Calculated properties

Calculations on Ta2TiVC4 (space group P2/m) with DFT (PBE) (remark: doubtful: it includes the strain energy of another functional's geometry) yield a ΔE<sub>f</sub> of -0.67 eV/atom. With DFT (PBE), we obtain for Bi<sub>2</sub>ZrWO<sub>8</sub> (space group C2) (remark: doubtful: it includes the strain energy of another functional's geometry) a ΔE<sub>f</sub> of -2.00 eV/atom. Calculations on CoAg (space group P-6m2) with DFT (PBE) yield a ΔE<sub>f</sub> of 0.44 eV/atom. In the lab, TiO2 (phase not stated) shows a formation enthalpy of -944 kJ/mol (298 K). With DFT-LDA, we obtain for fluorite TiO<sub>2</sub> (space group Fm-3m) a ΔE<sub>f</sub> of -3.24 eV/atom. Calculations on Li<sub>2</sub>HgSiTe<sub>4</sub> (space group I-42m) with DFT (PBEsol) yield a ΔE<sub>f</sub> of -0.42 eV/atom. In the lab, GaN (P63mc) shows a formation enthalpy of -130 kJ/mol, or -0.67 eV per atom (a quantity whose measured values have been debated). With r²SCAN+D3(BJ), we obtain for GaN a ΔE<sub>f</sub> of -0.66 eV/atom. With DFT-LDA, we obtain for KAu<sub>4</sub>In<sub>6</sub> (space group P-6m2) (remark: doubtful: it includes the strain energy of another functional's geometry) a ΔE<sub>f</sub> of -0.29 eV/atom. With r2SCAN meta-GGA, we obtain for LiLaCu<sub>4</sub>Ge<sub>4</sub> (space group P4mm) (remark: doubtful: it includes the strain energy of another functional's geometry) a ΔE<sub>f</sub> of -0.27 eV/atom. Calculations on TiWAl<sub>6</sub> (space group P4/mmm) with DFT-LDA yield a ΔE<sub>f</sub> of -0.30 eV/atom. Calculations on MnFe3 (space group P4/mmm) with DFT (PBE) yield a ΔE<sub>f</sub> of 0.04 eV/atom. Calculations on ScGaAl<sub>2</sub>S<sub>6</sub> (space group R3) with r2SCAN meta-GGA yield a ΔE<sub>f</sub> of -1.27 eV/atom. Calculations on cubic perovskite CaSnO<sub>3</sub> (space group Pm-3m) with PBE+D3(BJ) (remark: doubtful: it includes the strain energy of another functional's geometry) yield a ΔE<sub>f</sub> of -2.18 eV/atom. With DFT (PBEsol), we obtain for cubic perovskite SrNbO<sub>3</sub> (space group Pm-3m) a ΔE<sub>f</sub> of -2.95 eV/atom. Calculations on Ge<sub>4</sub>SnSeTe<sub>4</sub> (space group R3m) with PET-OMAD-S (machine-learned potential) yield a ΔE<sub>f</sub> of -0.17 eV/atom. Calculations on ZnN<sub>2</sub>H<sub>4</sub>Te (space group P2<sub>1</sub>) with PET-OMAD-S (machine-learned potential) yield a ΔE<sub>f</sub> of -0.27 eV/atom. Calculations on WNbIr<sub>2</sub>O<sub>8</sub> (space group Pmmm) with DFT (PBEsol) (remark: doubtful: it includes the strain energy of another functional's geometry) yield a ΔE<sub>f</sub> of -1.60 eV/atom. With PBE+U, we obtain for KGd<sub>3</sub>F<sub>10</sub> (space group Fm-3m) a ΔE<sub>f</sub> of -4.24 eV/atom. Calculations on MgCdHg<sub>2</sub>Se<sub>4</sub> (space group Pmm2) with DFT (PBE) yield a ΔE<sub>f</sub> of -0.59 eV/atom. With DFT (PBE), we obtain for CoNbSe4 (space group P-6m2) (remark: doubtful: it includes the strain energy of another functional's geometry) a ΔE<sub>f</sub> of -0.47 eV/atom. With PET-OMat-S (machine-learned potential), we obtain for KIn<sub>2</sub>CSb (space group P4mm) a ΔE<sub>f</sub> of 0.50 eV/atom. With DFT (PBEsol), we obtain for NbP (space group Fm-3m) a ΔE<sub>f</sub> of -0.69 eV/atom. With DFT (PBE), we obtain for Ag<sub>3</sub>CuSn<sub>4</sub> (space group P-3m1) a ΔE<sub>f</sub> of 0.02 eV/atom. With MACE-MPA-0 (machine-learned potential), we obtain for MnCoPt<sub>6</sub> (space group R-3m) a ΔE<sub>f</sub> of -0.01 eV/atom. Calculations on Ti<sub>4</sub>CN<sub>3</sub> (space group Pm-3m) with RPBE yield a ΔE<sub>f</sub> of -1.41 eV/atom. With DFT (PBEsol), we obtain for Ta3Cr3C4 (space group P3m1) (remark: doubtful: it includes the strain energy of another functional's geometry) a ΔE<sub>f</sub> of -0.27 eV/atom. With rev-vdW-DF2, we obtain for Cr<sub>2</sub>PBr<sub>2</sub>I (space group Pmm2) (moments aligned ferromagnetically) a ΔE<sub>f</sub> of -0.43 eV/atom. Calculations on TiPtSi (space group F-43m) with PET-MAD-S 1.6 (machine-learned potential) yield a ΔE<sub>f</sub> of -1.04 eV/atom. Calculations on SrAl2ZrO6 (space group R32) with DFT (PBE) (remark: doubtful: it includes the strain energy of another functional's geometry) yield a ΔE<sub>f</sub> of -2.99 eV/atom. Calculations on RuPtCu2Al8 (space group C2) with revPBE (remark: doubtful: it includes the strain energy of another functional's geometry) yield a ΔE<sub>f</sub> of -0.36 eV/atom. Calculations on Sb<sub>2</sub>AlP<sub>3</sub> (space group P-6m2) with DFT (PBE) yield a ΔE<sub>f</sub> of 0.13 eV/atom. With DFT (PBE), we obtain for Ge<sub>2</sub>BC<sub>2</sub> (space group I4/mmm) a ΔE<sub>f</sub> of 0.90 eV/atom. Calculations on Bi<sub>8</sub>Se<sub>3</sub>P (space group P3m1) with PET-MAD-S 1.6 (machine-learned potential) (remark: doubtful: it includes the strain energy of another functional's geometry) yield a ΔE<sub>f</sub> of -0.08 eV/atom.